Computed values

Zr$_3$GeO$_8$ (space group #47), [010] axis strained uniaxially by +3%
functional: DFT-PBE
cell volume per atom: 13 A^3/atom
experiment: unstrained Zr3GeO8 (I-42m): volume 10.91 Å³/atom (diffraction)